Simulation summary

Task: estimate the optB88-vdW result for C6H14O5 [C2] (at 3 GPa).
Answer: calculated E_gap 6.20 eV

Q: What does HSE06 give for HgPd8Ge2 [C2/m]?
A: The calculated E_gap is 0.00 eV.

Task: estimate the HSE06 result for Ti3C2As [P63/mmc] (-3% biaxial strain in the (10-10) plane, other dimensions held).
Answer: calculated E_gap 0.00 eV

Q: What does r2SCAN give for Pd2Pt3Fe2 [C2/m]?
A: The calculated E_gap is 0.00 eV.

Q: What does WC give for ZnInCaSi2 [I-4m2]?
A: The calculated E_gap is 0.00 eV.

Q: What does MN15 give for scandium thiophosphate [P-1]?
A: The calculated E_gap is 4.50 eV.

Task: estimate the r2SCAN0 result for CsScCdCl6 [P312].
Answer: calculated E_gap 6.31 eV

Q: What does HSE06@PBE give for HfZrO2Se2 [Pmm2] (at 8 GPa)?
A: The calculated E_gap is 1.76 eV.

Q: What does SOGGA11-X give for Si5Ge6C [P3m1] (+1.5% uniaxial strain along [0001]) (remark: doubtful)?
A: The calculated E_gap is 0.96 eV.

Task: estimate the HSE06 result for ordered Sn0.5Si0.5N [Ima2] (at 10 GPa).
Answer: calculated E_gap 0.64 eV

Task: estimate the GW (G0W0 from PBEsol) result for ordered GaTe0.5Se0.5 [P63mc] (+1.6% biaxial strain in the (0001) plane).
Answer: calculated E_gap 0.54 eV
Experimentally, GaTe0.5Se0.5 (alloy, monoclinic, C2/m) has a band gap of 1.8 eV (nanostructure, photoluminescence).

Q: What does r2SCAN give for ZrTiCo2 [P4/mmm] (P4/mmm order with 67% unlike pairs)?
A: The calculated E_gap is 0.00 eV.

Q: What does r2SCAN+rVV10 give for ordered GeSe0.25Te0.75 [Pmc21] (+1.5% biaxial strain in the (001) plane)?
A: The calculated E_gap is 0.64 eV.

Q: What does PBEsol0 give for Zn2K2STeSe [Cm]?
A: The calculated E_gap is 3.23 eV.

Q: What does HSE12s give for MnGe [P213] (-3% uniaxial strain along [001])?
A: The calculated E_gap is 0.00 eV.
Measurements on unstrained MnGe (P213) find a band gap of 0 eV (a metal, no gap).

Task: estimate the HSE06@PBE result for Sr2SiCN4 [C2/m] (-2.4% biaxial strain in the (001) plane, other dimensions held).
Answer: calculated E_gap 2.71 eV

Q: What does r2SCAN+SOC give for Ru3Si [Fm-3m]?
A: The calculated E_gap is 0.00 eV.

Q: What does r2SCAN0 give for VNbLi2S4 [P-6m2]?
A: The calculated E_gap is 1.32 eV.

Q: What does AM05 give for AlCu2Nb [P4/mmm]?
A: The calculated E_gap is 0.00 eV.

Task: estimate the PBEsol result for Sr2BaS3 [Immm].
Answer: calculated E_gap 2.16 eV

Task: estimate the DD-PBE0 result for Nb6Ti7Li2O30 [P3].
Answer: calculated E_gap 4.04 eV

Task: estimate the r2SCAN result for CsVCl6 [F-43m].
Answer: calculated E_gap 1.14 eV

Task: estimate the DD-RSH-CAM result for CuLaSe2 [P63/mmc].
Answer: calculated E_gap 3.42 eV

Task: estimate the HSE06 result for SnTe3 [P4/nmm] (started as P21/m).
Answer: calculated E_gap 0.00 eV